According to r2SCAN, Co1 Fe2 Ga1 Ti2 [#164] has a calculated least direct gap of 0.52 eV.
According to HSE06, Cl10 Mg3 Rb4 [#139] has a calculated least direct gap of 6.40 eV.
According to HSE06, zinc orthoarsenate [#64] has a calculated least direct gap of 4.04 eV, a density of 5.48 g/cm³ and an energy above competing phases of 56 meV/atom. Experimentally, Zn3(AsO4)2 (phase not stated) has a density of 4.913 g/cm³ (288 K).
At the HSE06 level, delafossite LaCuO2 [R-3m] shows a calculated least direct gap of 3.94 eV.
According to HSE06, LaLuB2O6 [P21/c] has a calculated least direct gap of 7.03 eV.
At the HSE06 level, disodium tellurite [#14] shows a calculated least direct gap of 4.39 eV and a calculated band gap with spin-orbit coupling of 4.31 eV.
According to HSE06, Sr1 Te3 Tl4 [#140] has a calculated least direct gap of 1.03 eV and a calculated band gap with spin-orbit coupling of 0.35 eV.
According to LDA, MoO3 [C2/c] has a calculated least direct gap of 2.17 eV. Measurements on MoO3 (orthorhombic alpha-MoO3, Pnma) find a smallest direct gap of 3.2 eV (nanostructure, diffuse reflectance spectroscopy).
According to HSE06, CaLaAsTe [R3m] has a calculated least direct gap of 1.94 eV and a calculated band gap with spin-orbit coupling of 1.06 eV.
According to HSE06, O5 Sb1 Ta1 [#14] has a calculated least direct gap of 4.55 eV and a calculated band gap with spin-orbit coupling of 4.54 eV.
According to HSE06, Gd1 H2 K1 N2 [#166] has a calculated least direct gap of 2.76 eV, a calculated band gap with spin-orbit coupling of 2.74 eV, a density of 4.71 g/cm³ and an energy above competing phases of 115 meV/atom.
According to HSE06, Ca2TeSe [Pmmn] has a calculated least direct gap of 2.34 eV and a calculated band gap with spin-orbit coupling of 2.14 eV.
At the HSE06 level, Cs1 S5 Se4 [#2] shows a calculated least direct gap of 2.04 eV.
At the HSE06 level, YAgO2 [R-3m] shows a calculated least direct gap of 4.36 eV.
According to HSE06, Al2 Ba7 Se9 [#149] has a calculated least direct gap of 2.31 eV and a calculated band gap with spin-orbit coupling of 2.22 eV.
According to HSE06, NFO [#122] has a calculated least direct gap of 3.43 eV.
At the HSE06 level, Mg1 Nb2 O10 Pb2 [#136] shows a calculated least direct gap of 2.98 eV and a calculated band gap with spin-orbit coupling of 3.01 eV.
At the HSE06 level, As1 Rh1 Se1 [#29] shows a calculated least direct gap of 1.47 eV and a calculated band gap with spin-orbit coupling of 1.21 eV.
At the HSE06 level, ordered Ga₀.₅Al₀.₅N [#115] shows a calculated least direct gap of 3.35 eV, a calculated band gap with spin-orbit coupling of 3.34 eV, a density of 4.76 g/cm³ and an energy above competing phases of 22 meV/atom.
At the HSE06 level, Gd2 O2 Se3 V2 [#166] shows a calculated least direct gap of 2.87 eV and a calculated band gap with spin-orbit coupling of 2.59 eV.
At the HSE06 level, Mg1 O5 Si2 [#52] shows a calculated least direct gap of 6.84 eV.
At the HSE06 level, Ca5Si2O8F2 [P21/c] shows a calculated least direct gap of 6.56 eV.
According to HSE06, Hg2 O4 S3 [#5] has a calculated least direct gap of 3.42 eV.
According to HSE06, O20 S3 Te6 [#31] has a calculated least direct gap of 3.65 eV.
At the r2SCAN+U+rVV10 level, Ba3 Br2 Fe2 O5 [#199] shows a calculated least direct gap of 3.38 eV.
According to HSE06, C2 Cs1 O4 Rb1 [#14] has a calculated least direct gap of 6.02 eV and a calculated band gap with spin-orbit coupling of 5.97 eV.
At the HSE06 level, Mg2SnSiP4 [P1] shows a calculated least direct gap of 2.43 eV and a calculated band gap with spin-orbit coupling of 2.32 eV.
According to HSE06, Mg3N2 [R-3] has a calculated least direct gap of 1.04 eV. Experimentally, Mg3N2 (Ia-3) has a band gap of 2.8 eV.
At the r2SCAN+U level, Mn1 O5 P1 [#62] shows a calculated least direct gap of 0.93 eV.
According to HSE06, Bi1 Ca2 I1 [#166] has a calculated least direct gap of 1.69 eV.
At the HSE06 level, Ge4SeS3 [P-1] shows a calculated least direct gap of 1.63 eV and a calculated band gap with spin-orbit coupling of 1.62 eV.
According to HSE06, Rb3NbTeS3 [P1] has a calculated least direct gap of 2.56 eV.